Al2CO (aluminum monoxycarbide) (I-42d, no. 122) | SevenNet-0 (machine-learned potential) | volume per atom 11.5 Å3/atom
In5AgLa (P4/mmm, no. 123) | HSEsol | K0 61 GPa
RuTa3 (Cmcm, no. 63) | PBEsol+DMFT | maximum PM-phase persistent d-shell moment 0.048 Bohr magnetons | largest instantaneous d-electron local moment 1.519 Bohr magnetons | quasiparticle mass enhancement 1.024
Al2Ir3Zr2 (R-3m, no. 166) | r²SCAN+rVV10+SOC | density of states N(E) averaged over approximately EF ± 0.2 eV 0.244 states/eV per atom
NaAsS2 (Pm) | PET-OMat-S (machine-learned potential) | volume per atom 23.5 Å3/atom; vs measured: NaAsS2 (P21/c): volume 23.00 Å³/atom (diffraction)
AlIn4P5 (I-4, no. 82) | AK13 | direction-averaged hole mass mh (harmonic mean) 0.317 mₑ
Ag3Cs3Sb2 (R-3m, no. 166) | DFT (PBEsol) (remark: without LO-TO splitting) | highest Γ-point phonon frequency 200 cm^-1
Ge3SiO8 (R-3, no. 148) | M06-2X | calculated lowest direct band-gap energy E_dir 8.071 eV
infinite-layer SrCuO2 (P4/mmm), +6.75% shear strain between [110] and [001] | vdW-DF-cx | density of states N(E) averaged over approximately EF ± 0.2 eV 0.186 states/eV per atom | mean Fermi speed 6.562 10⁵ m/s | E_strained − E_unstrained 11.27 meV/atom | σ_shear 4.043 GPa
SnFeAg2S4 (Fmm2, no. 42) | PBEsol+SOC | maximum atom-resolved spin moment 3.031 Bohr magnetons | maximum magnitude of the site-projected orbital moment 0.030 Bohr magnetons
Cs2GeCl5I (I4mm, no. 107), biaxially strained by +0.75% in the (110) plane | DFT (PBEsol) | E_strained − E_unstrained 0.190 meV/atom | mean in-plane stress (negative in compression) 0.124 GPa
RhSc2Mg (P4mm, no. 99), pressure: 6 GPa | revTPSS (remark: doubtful: the cell isn't fully relaxed) | volume per atom 18.3 Å3/atom